crystal, space group, case, method, result, measured
yttrium bismuth telluride YBiTe₃, "R-3m, #166", -, r2SCAN+rVV10, density 6.46 g/cm^3; E_compound − E_competing phases 41 meV atom⁻¹; cohesive energy E_c 3.82 eV per atom, "YBiTe3 (Bi2Te2S type, R-3m): density = 6.7 g/cm³ (X-ray density)"
TlSr₂PoO₆, "P2₁/c, #14", -, DFT (r2SCAN), density 7.50 g/cm^3; cohesive energy E_c 4.33 eV per atom; density of states at the Fermi level 0.155 per eV per atom, -
uranium silicide USi, "Pnma, #62", -, DFT (r2SCAN), density 10.02 g/cm^3; cohesive energy E_c 5.43 eV per atom; density of states at the Fermi level 1.12 per eV per atom, USi (phase not stated): density = 10.4 g/cm³ (X-ray)
gold bromide AuBr, "Cmme, #67", -, r2SCAN+rVV10, density 8.37 g/cm^3; E_compound − E_competing phases 11 meV atom⁻¹; cohesive energy E_c 2.75 eV per atom, "AuBr (phase not stated): density = 7.9 g/cm³, cohesive energy = 494 kJ/mol, or 2.56 eV per atom (heats of formation)"
NaPbNbTcO6, Cm, -, hybrid DFT (HSE06), density 7.01 g/cm^3, -
SbAsCl₂F₆, "Pmmn, #59", -, r2SCAN+D4, density 3.39 g/cm^3; E_compound − E_competing phases 19 meV atom⁻¹, -
cesium tantalum selenide Cs₃TaSe₄, "I-43m, #217", no spin, DFT (r2SCAN), density 4.48 g/cm^3; cohesive energy E_c 3.87 eV per atom, -
lead tin oxide PbSnO₂, "P4/nmm, #129", -, r2SCAN+rVV10, density 7.98 g/cm^3; E_compound − E_competing phases 128 meV atom⁻¹; cohesive energy E_c 4.40 eV per atom, -
NaInSn, P3112, -, DFT (r2SCAN), density 5.02 g/cm^3; E_compound − E_competing phases 21 meV atom⁻¹; cohesive energy E_c 2.45 eV per atom; density of states at the Fermi level 0.10 per eV per atom, -
LiC₂O₂, "C2/m, #12", -, DFT (r2SCAN), density 1.91 g/cm^3; E_compound − E_competing phases 294 meV atom⁻¹; cohesive energy E_c 5.62 eV per atom, -
calcium cobalt oxide CaCoO₃, "P2₁/c, #14", -, r2SCAN+U, density 4.56 g/cm^3; E_compound − E_competing phases 82 meV atom⁻¹, -
NaF, I4/mcm, -, DFT (PBE), density 1.98 g/cm^3; cohesive energy E_c 3.78 eV per atom, "NaF (Fm-3m): cohesive energy = 3.97 eV per atom (with the zero-point energy taken out); NaF (villiaumite, Fm-3m): density = 2.8 g/cm³ (from specific gravity)"
rubidium vanadium oxide RbVO₃, "P4mm, #99", -, DFT (r2SCAN), density 4.20 g/cm^3; cohesive energy E_c 5.20 eV per atom, -
rubidium gallium chromium fluoride RbGaCrF₄, "Cm, #8", -, r2SCAN+U, density 3.59 g/cm^3; E_compound − E_competing phases 230 meV atom⁻¹, -
intermetallic ScIrSn, "Imm2, #44", -, DFT (PBE), density 10.27 g/cm^3; E_compound − E_competing phases -92 meV atom⁻¹; cohesive energy E_c 5.66 eV per atom; density of states at the Fermi level 0.50 per eV per atom, -
intermetallic LuZrFe₄, "F-43m, #216", -, DFT (r2SCAN), density 8.90 g/cm^3; E_compound − E_competing phases -11 meV atom⁻¹; cohesive energy E_c 4.94 eV per atom; density of states at the Fermi level 0.32 per eV per atom, -
MgCo3O4, R-3m, -, DFT (r2SCAN), density 5.97 g/cm^3; cohesive energy E_c 4.89 eV per atom, -
Li2PrPb6, F-43m, -, DFT (r2SCAN), density 9.09 g/cm^3; E_compound − E_competing phases 123 meV atom⁻¹; density of states at the Fermi level 0.41 per eV per atom, -
intermetallic Mg₂RuZn, "Fm-3m, #225", -, DFT (r2SCAN), density 5.76 g/cm^3; cohesive energy E_c 2.81 eV per atom; density of states at the Fermi level 0.40 per eV per atom, -
calcium molybdenum oxide CaMo₂O₇, "Cmc2₁, #36", -, r2SCAN+U, density 4.54 g/cm^3; E_compound − E_competing phases 140 meV atom⁻¹, -
Hf5Rh3, P63/mcm, -, DFT (r2SCAN), density 13.34 g/cm^3; E_compound − E_competing phases 40 meV atom⁻¹; cohesive energy E_c 6.69 eV per atom; density of states at the Fermi level 0.88 per eV per atom, -
barium zinc sulfide Ba₂ZnS₃, "Pnma, #62", -, r2SCAN+rVV10, density 4.57 g/cm^3; E_compound − E_competing phases -26 meV atom⁻¹; cohesive energy E_c 4.54 eV per atom, "density = 4.52 g/cm³ (orthorhombic, calculated from lattice parameters)"
strontium cobalt iron nitride Sr₄CoFeN₄, "Cm, #8", -, DFT (r2SCAN), density 4.79 g/cm^3; E_compound − E_competing phases 43 meV atom⁻¹; cohesive energy E_c 4.26 eV per atom, -
intermetallic Gd₄Mg₅Ag₇, "P-43m, #215", -, DFT (PBE), density 6.99 g/cm^3; E_compound − E_competing phases 19 meV atom⁻¹; cohesive energy E_c 2.76 eV per atom; density of states at the Fermi level 0.84 per eV per atom, -